Calculated properties

Task: estimate the PET-OMat-S (machine-learned potential) result for Mn2Co21B6 [Fm-3m].
Answer: average volume per atom 10 Å³/atom

Q: What does DFT-PBEsol give for KNaLiNiO2 [I-4m2]?
A: The average volume per atom is 15 Å³/atom.

Task: estimate the DFT-PBEsol result for Ca3FeN3 [Cmcm].
Answer: average volume per atom 15 Å³/atom

Task: estimate the PET-OMat-S (machine-learned potential) result for MgO [I4/m].
Answer: average volume per atom 15 Å³/atom
When MgO (Fm-3m) is measured, the volume is 9.35 Å³/atom (300 K, diffraction).

Q: What does r²SCAN+rVV10 give for Fe4O5 [Cmcm] (remark: not the ground state)?
A: The average volume per atom is 10 Å³/atom.
Experimentally, it has a volume of 9.94 Å³/atom (diffraction).

Task: estimate the WC result for ZnCN2 [R-3m].
Answer: average volume per atom 11 Å³/atom
When ZnCN2 (I-42d) is measured, the volume is 13.16 Å³/atom (293 K, diffraction).

Q: What does DFT-HSE06 give for thortveitite (Sc2Si2O7) [C2/m] (at p = 3 GPa)?
A: The average volume per atom is 11 Å³/atom.
Experiment gives Sc2Si2O7 (C2/m) at ambient pressure a volume of 11.47 Å³/atom (diffraction).

Task: estimate the DFT-PBEsol result for BaCaNb2O6 [P4/mmm].
Answer: average volume per atom 13 Å³/atom

Q: What does DFT-PBEsol give for MnFe4Pt3Pd4 [Pmmm] (remark: not the ground state)?
A: The average volume per atom is 14 Å³/atom.

Task: estimate the DFT-HSE06 result for Mn7Ga2O6 [C2/m].
Answer: average volume per atom 13 Å³/atom

Task: estimate the DFT (LDA) result for Sn5Ge2Pb3 [R3m].
Answer: average volume per atom 34 Å³/atom

Task: estimate the PET-OMat-S (machine-learned potential) result for CaMoMnP2 [I-4m2].
Answer: average volume per atom 17 Å³/atom

Q: What does PET-OMAD-S (machine-learned potential) give for layered LiNbO2?
A: The average volume per atom is 9 Å³/atom.
Experiment gives LiNbO2 (P63/mmc) a volume of 9.66 Å³/atom (diffraction).

Q: What does MACE-MPA-0 (machine-learned potential) give for Ba2Al2O5 [P4/mmm] (at p = 5 GPa)?
A: The average volume per atom is 13 Å³/atom.

Task: estimate the PBE0-1/3 result for CdTe [R3m].
Answer: average volume per atom 35 Å³/atom
When CdTe (F-43m) is measured, the volume is 34.01 Å³/atom (diffraction).

Task: estimate the DFT-PBEsol result for NiO2F [C222_1].
Answer: average volume per atom 9 Å³/atom

Q: What does rev-vdW-DF2 give for PH4Br [P4/nmm]?
A: The average volume per atom is 13 Å³/atom.

Q: What does PET-OMat-S (machine-learned potential) give for WInO4 [P-3m1]?
A: The average volume per atom is 19 Å³/atom.

Q: What does DFT-HSE06 give for Na2Ta2Se3S [P3m1]?
A: The average volume per atom is 19 Å³/atom.

Task: estimate the DFT-HSE06 result for Sr6TeS4Se [C2/m] (at p = 1.5 GPa).
Answer: average volume per atom 29 Å³/atom

Task: estimate the DFT-PBEsol result for spinel CoFe2O4 [Fd-3m] (remark: doubtful).
Answer: average volume per atom 9 Å³/atom

Task: estimate the DFT-PBEsol result for InAl4PSb4 [I-4] (at p = 1 GPa).
Answer: average volume per atom 27 Å³/atom

Q: What does WC give for YRhZn4 [F-43m]?
A: The average volume per atom is 15 Å³/atom.

Q: What does MACE-MPA-0 (machine-learned potential) give for Cs3K3Sb2 [R-3m]?
A: The average volume per atom is 58 Å³/atom.

Q: What does DFT-PBEsol give for Nb6Cr [C2/m]?
A: The average volume per atom is 17 Å³/atom.

Task: estimate the rVV10 result for MnPt2Al [Cmmm] ((010)-plane biaxial strain: +2%) (remark: not the ground state).
Answer: average volume per atom 15 Å³/atom

Q: What does PET-MAD-S 1.6 (machine-learned potential) give for InGaAs2 [P3m1] ((10-10)-plane biaxial strain: +1.6%)?
A: The average volume per atom is 26 Å³/atom.

Q: What does SevenNet-0 (machine-learned potential) give for Ti3Co3GeSi2 [P-6] ([0001] axis strained uniaxially by +3%)?
A: The average volume per atom is 13 Å³/atom.

Q: What does DFT (LDA) give for InAlSbAs [P3m1]?
A: The average volume per atom is 28 Å³/atom.

Task: estimate the r²SCAN+rVV10 result for SnS [P2_1/m] ((001)-plane biaxial strain: +1%).
Answer: average volume per atom 25 Å³/atom
In the lab, unstrained SnS (Pnma) shows a volume of 24.54 Å³/atom (diffraction).

Task: estimate the DFT-PBEsol result for Hg2SnBi5 [Cm].
Answer: average volume per atom 29 Å³/atom

Q: What does DFT-PBEsol give for CaYPd4Si2P2 [P4mm]?
A: The average volume per atom is 16 Å³/atom.